Calculated properties

At the PET-MAD-S 1.6 (machine-learned potential) level, Pb6SeS2Te3 (space group Cm) shows an E_f of -0.6 eV per atom.
At the DFT (LDA) level, AgMg (space group Pm-3m) shows a DOS near EF (about ±0.2 eV) of 0.272 states/eV per atom and a Fermi velocity averaged over the Fermi surface of 12.84 10⁵ m/s.
According to BLYP, VTa3 (space group P2/m) ((001) biaxial strain ε = -0.8% (a {211} plane of the underlying cubic structure)) has a DOS near EF (about ±0.4 eV) of 1.400 states/eV per atom.
At the DFT (LDA) level, Co (space group Fm-3m) shows an atomic volume of 10 Å³/atom. Experimentally, Co (Fm-3m) has a volume of 11.13 Å³/atom (291 K, diffraction).
At the vdW-DF-C09 level, the (11-20) face of NiFe (space group P-6m2) (slab thickness = 8.8 Å) shows a calculated bandgap of 0.0 eV.
At the revPBE+D3(BJ) level, the (010) surface of GaAl2PAs2 (space group Imm2) (12.0 Å film) (remark: doubtful: the cell isn't fully relaxed) shows an E_vac − E_VBM of 5.2 eV.
According to DFT (PBEsol), As substituting for Se in Sn2SeTe (space group R-3m) (14.3% As) has a cell parameter a of 4.312 Å, a cell length c of 21.25 Å, a ⟨d⟩ from the doped site to its 6 NNs of 2.894 Å and a relative change in mean atomic volume of -0.305 %.
At the DFT (PBEsol) level, a free-standing 2D crystal of CrIBr2 shows a max. atomic spin moment ms of 2.768 μB.
At the SevenNet-l3i5 (machine-learned potential) level, FeCrAs2 (space group Pmc2_1) (remark: doubtful: it relaxed to a cell whose proportions differ from the given one's by over 8%) shows a lowest q = 0 optical phonon frequency ν_opt (minus sign if imaginary) of 106.8 cm^-1.
At the PBE+D3(BJ) level, a sheet of 2H-SnS2 (space group P-3m1) (3 layers) shows a mean distance to the closest neighbouring atom of 2.584 Å, an out-of-plane distance between the outermost atoms of 14.62 Å and a mean interlayer distance of 5.826 Å.
According to PET-OMAD-S (machine-learned potential), β-MoSi2 has an E_f of -0.6 eV per atom. Experimentally, MoSi2 (tetragonal, I4/mmm) has a formation enthalpy of -131.8 kJ/mol (298 K).
At the rev-vdW-DF2 level, an I_Te center (next to 3 Sb) in ScGe2SbTe5 (space group P3m1) (20% I substitution) shows a cell parameter a of 4.114 Å, a cell length c of 18.21 Å, a ⟨d⟩ from the doped site to its 3 NNs of 3.227 Å and a relative change in mean atomic volume of 1.717 %.